Computed values

DFT-PBEsol run on AlGa6InN8 (Pm), (010) in-plane biaxial strain of -1% finished: lattice constant a = 5.173 Å, lattice constant b = 3.233 Å, lattice constant c = 11.06 Å, density = 6.032 g/cm³, mean distance to the nearest neighbour = 1.932 Å, shortest distance from In to its first shell of neighbours = 2.083 Å
Stillinger-Weber (force field) run on CdHgTe2 (P3m1), -2% uniaxial strain along [11-20] finished: lowest optical phonon at the zone centre (negative if imaginary) = 45.00 cm⁻¹
MACE-MPA-0 (machine-learned potential) run on wurtzite zinc telluride finished: volume = 29.9 Å³ per atom [lab value: volume 27.59 Å³/atom (diffraction)]
PBE+D3(BJ) run on NiSbTe4 (P2/m), (010) in-plane biaxial strain of +1.6%, no out-of-plane cell relaxation finished: computed band gap = 0.00 eV
DFT-PBEsol run on Al2YLaO6 (I-42m), (001) in-plane biaxial strain of -2% (remark: doubtful) finished: hole mass (harmonic mean over directions) = 0.930 m_e
rev-vdW-DF2 run on MoTaS2Se2 (P-6m2) finished: density of states within about 0.2 eV of the Fermi level = 0.495 states/eV per atom
DFT-PBE run on SnBi2FeO6 (R3) (remark: doubtful: it includes the strain energy of another functional's geometry) finished: energy of formation = -1.28 eV per atom
DFT-PBEsol run on Ga2CO (P3m1), under 2.5 GPa finished: density of states within about 0.2 eV of the Fermi level = 0.130 states/eV per atom
PBE+D3(BJ) run on cadmium tin arsenide (P-4m2) finished: volume = 28.6 Å³ per atom
revPBE run on Mn2FeCo (Immm), +2.4% biaxial strain in the (001) plane finished: density of states within about 0.2 eV of the Fermi level = 1.255 states/eV per atom, mean Fermi velocity = 2.386 10⁵ m/s, spin polarisation near the Fermi level = 41.35 %, largest spin moment on one atom = 2.181 μB
HSE06@PBE run on GeSn2N4 (I-42d) finished: computed band gap = 1.39 eV
DFT-r2SCAN run on Si5GeN8 (Cc), +2% biaxial strain in the (001) plane (remark: doubtful) finished: energy relative to the unstrained cell = 12.36 meV/atom
DFT-PBEsol run on MoW2O9 (P-3m1), (11-20) in-plane biaxial strain of +2.4% finished: energy relative to the unstrained cell = 17.81 meV/atom, mean in-plane stress, positive in tension = 8.731 GPa
DFT-PBE run on rutile titania, (001) in-plane biaxial strain of +1.5% finished: hole mass (harmonic mean over directions) = 5.687 m_e, energy relative to the unstrained cell = 4.811 meV/atom, mean in-plane stress, positive in tension = 4.679 GPa [lab value: unstrained TiO2 (anatase, I41/amd): hole mass 0.8 m_e]
HSE06@PBE run on LaMg2SbO6 (R-3) finished: computed smallest direct gap = 5.467 eV
PET-OMat-S (machine-learned potential) run on HgPb5Se5Te (P3m1) finished: volume = 37.0 Å³ per atom
DFT-PBE run on NbFe3Li3O8 (R-3m) finished: lattice constant a = 6.030 Å, lattice constant c = 14.91 Å, density = 4.342 g/cm³, mean distance to the nearest neighbour = 2.056 Å
MEAM (force field) run on Co4Mn3 (R-3m) finished: bulk modulus = 176 GPa
DFT-PBE run on TaSiCSn (Pmm2) finished: volume = 17.1 Å³ per atom
RPBE run on SrLi4Se2I2 (P4/mmm) finished: computed band gap = 2.45 eV
DFT-PBEsol run on Hf4CN2 (Cmme), under 2.5 GPa finished: computed band gap = 0.00 eV
DFT-PBE run on copper antimony diselenide (R3m), under 1 GPa finished: volume = 26.2 Å³ per atom
MS2 run on Ge2Pb3C3Sn2 (P3m1) finished: density of states within about 0.2 eV of the Fermi level = 0.456 states/eV per atom
DFT-PBE run on magnesium tin nitride (P3m1) (remark: doubtful) finished: shear modulus (Hill average) = 56.63 GPa, Young's modulus (Hill average) = 145.7 GPa, elastic constant C11 = 204.0 GPa, elastic constant C12 = 86.83 GPa, elastic constant C13 = 63.05 GPa, elastic constant C33 = 194.2 GPa
DFT-PBEsol run on HfGe2SiO8 (Cmm2) finished: bulk modulus = 237 GPa
MACE-MPA-0 (machine-learned potential) run on GaCd2CuSe4 (Cm) finished: lowest optical phonon at the zone centre (negative if imaginary) = 35.69 cm⁻¹
DFT-PBEsol run on ZrAl2CaO6 (R32), under 1.5 GPa finished: volume = 9.7 Å³ per atom
DFT (LDA) run on GaInN2 (P3m1) finished: hole mass (harmonic mean over directions) = 0.150 m_e
DFT-r2SCAN run on MgLu2O4 (I4/mmm) finished: mean electron mass = 0.51 electron masses
LDA (VWN) run on MoWN2 (Pmm2), uniaxial strain ε = -3.6% along [001] finished: density of states within about 0.2 eV of the Fermi level = 0.499 states/eV per atom, mean Fermi velocity = 5.661 10⁵ m/s
PET-MAD-S 1.6 (machine-learned potential) run on SnRb2Br3I3 (Fmm2) finished: volume = 39.1 Å³ per atom
DFT-PBEsol run on hcp magnesium metal (P6_3/mmc), (11-20) in-plane biaxial strain of -0.8% finished: lattice constant a = 3.160 Å, lattice constant c = 5.111 Å, density = 1.816 g/cm³, mean distance to the nearest neighbour = 3.142 Å, shortest distance from Mg to its first shell of neighbours = 3.142 Å, longest distance from Mg to its first shell of neighbours = 3.188 Å [lab value: unstrained Mg (P63/mmc): density 1.738 g/cm³ (near STP); unstrained Mg (hcp, P63/mmc): a = 3.21, c = 5.21 Å (298 K)]